crystal; space group; case; theory; remark; result
BeAg2SiSe2S2; P1; -; derived from a search for surface states (r²SCAN+rVV10); "may differ on a face or cut of like energy; a learned potential puts a cut that couldn't be used 0.12 J/m² lower"; semilocal Eg(surface)/Eg(bulk) 95 %
Ti4Sc4N7; R3m; -; r2SCAN meta-GGA; -; compression modulus 226 GPa
Cu3SbS3; P212121; element: Cu, temperature: 600, vacancies: 0; PET-MAD corrected by r²SCAN, by classical dynamics; -; "log₁₀ D*_Cu (600 K, perfect crystal, value or upper limit) -6.20 log₁₀ of cm²/s; log σ_ion (or upper bound) for Cu in the ideal lattice from DFT-corrected MLIP MD at T = 600 K -0.91 S/cm"
Al4Mg19Ba6; R3m; -; r2SCAN meta-GGA; the magnetic order is undecided; "maximum local magnetic moment 0.03 μB; saturation magnetization 0.01 T; abs((N_↑ − N_↓)/(N_↑ + N_↓)) at EF 1 %"
Sb2O8STe; P-1; -; r2SCAN meta-GGA; -; volume 15 Å³/atom
Al2AgNaO4; Pc; -; r²SCAN+rVV10; -; total magnetic moment per atom 0.0 μ_B/atom
Ga10Zn6Ge9N26; P3; -; HSE06 hybrid DFT; -; calculated minimum direct band gap 2.94 eV
TiZn4Mg11S16; I4/mmm; -; r2SCAN meta-GGA; -; "density 3.27 g/cm^3; E_hull (compound itself excluded from the hull) 103 meV/atom; cohesive energy per atom 3.79 eV/atom; density of states at the Fermi level 0.14 per eV per atom"
Gd12Al17Si3O45N3; P1; site: Gd1; PBEsol ΔSCF, scaled to measurement; -; predicted lowest Ce³⁺ 4f → 5d excitation energy 1.94 eV
TaInSrBaO6; R3; -; r2SCAN meta-GGA; -; total magnetic moment per atom 0.0 μ_B/atom
W5V7Hf7RhO48; P1; -; r2SCAN meta-GGA; -; "density 4.79 g/cm^3; E_hull (compound itself excluded from the hull) 16 meV/atom; cohesive energy per atom 6.59 eV/atom"
(11-22)-oriented LiNaO surface; P63/mmc; -; r2SCAN meta-GGA; -; surface energy 0.7 J m⁻²